Relaxed structures from a DFT study of B on O's site in HfO2 (Pca21)

They can include metastable forms and reference structures, such as a clean host or a free molecule. Learned potentials proposed many of the starting structures, and made any amorphous part.

A periodic cell (BHf32O63, charge +1), relaxed in r2SCAN with forces of up to 0.35 eV/Å left:
96
Lattice="10.4923 0 0 5.2462 -10.0601 0 5.2462 0 -10.1175" pbc="T T T"
Hf 15.932 -8.871 -10.099
Hf 15.916 -3.837 -10.11
Hf 8.077 -1.154 -10.107
O 11.87 -5.251 -8.851
O 17.136 -5.185 -8.854
O 9.275 -4.82 -8.859
O 14.507 -4.819 -8.856
O 12.035 -0.118 -8.855
O 11.85 -9.93 -8.82
O 14.585 -9.89 -8.827
O 9.533 -9.56 -8.67
O 11.227 -2.832 -8.358
O 16.43 -7.864 -8.286
O 13.737 -7.196 -8.296
O 8.554 -7.145 -8.274
O 5.979 -2.796 -8.315
O 8.556 -2.136 -8.291
O 13.843 -2.099 -8.326
B 10.738 -8.786 -8.176
Hf 10.295 -6.212 -7.581
Hf 15.548 -6.182 -7.584
Hf 7.7 -3.843 -7.582
Hf 12.947 -3.843 -7.605
Hf 10.35 -1.187 -7.563
Hf 18.175 -8.831 -7.519
Hf 5.094 -1.171 -7.486
Hf 13.048 -8.87 -7.422
O 9.115 -4.86 -6.361
O 9.037 -9.916 -6.276
O 14.371 -9.896 -6.266
O 6.458 -5.24 -6.342
O 11.722 -5.235 -6.339
O 14.33 -4.83 -6.333
O 11.687 -0.172 -6.319
O 6.583 -0.373 -6.238
O 9.782 -7.187 -5.769
O 15.02 -7.215 -5.803
O 12.41 -2.859 -5.819
O 4.547 -2.189 -5.766
O 9.799 -2.204 -5.793
O 7.155 -7.889 -5.721
O 12.454 -7.909 -5.703
O 7.209 -2.942 -5.731
Hf 10.688 -8.918 -5.167
Hf 8.057 -6.195 -5.059
Hf 5.432 -3.871 -5.057
Hf 10.68 -3.883 -5.068
Hf 15.902 -8.888 -5.019
Hf 13.296 -6.178 -5.043
Hf 8.066 -1.227 -5.007
Hf 13.265 -1.192 -5.032
O 9.301 -9.863 -3.806
O 14.535 -9.892 -3.757
O 6.645 -5.244 -3.806
O 11.908 -5.209 -3.794
O 9.283 -4.841 -3.811
O 14.519 -4.831 -3.806
O 6.661 -0.191 -3.776
O 11.912 -0.18 -3.807
O 11.189 -7.882 -3.273
O 13.828 -7.202 -3.265
O 5.948 -2.863 -3.252
O 11.207 -2.845 -3.281
O 5.929 -7.918 -3.186
O 8.569 -7.183 -3.247
O 3.329 -2.161 -3.24
O 8.581 -2.196 -3.201
Hf 7.748 -8.896 -2.568
Hf 5.062 -6.183 -2.554
Hf 12.908 -8.87 -2.54
Hf 10.323 -6.219 -2.528
Hf 7.689 -3.89 -2.549
Hf 12.935 -3.834 -2.52
Hf 5.084 -1.155 -2.544
Hf 10.327 -1.2 -2.52
O 9.09 -9.843 -1.252
O 6.443 -5.207 -1.274
O 11.694 -5.198 -1.266
O 3.822 -4.806 -1.274
O 9.069 -4.83 -1.27
O 1.27 -0.249 -1.295
O 6.439 -0.19 -1.251
O 14.284 -9.888 -1.228
O 7.166 -7.851 -0.782
O 4.499 -7.127 -0.762
O 12.403 -7.857 -0.733
O 9.789 -7.188 -0.697
O 7.141 -2.865 -0.747
O 1.919 -2.842 -0.708
O 4.517 -2.152 -0.711
O 9.788 -2.156 -0.704
Hf 5.414 -8.815 -0.299
Hf 8.031 -6.194 -0.013
Hf 13.257 -6.165 -0.006
Hf 5.389 -3.865 -0.015
Hf 7.996 -1.246 -0.034
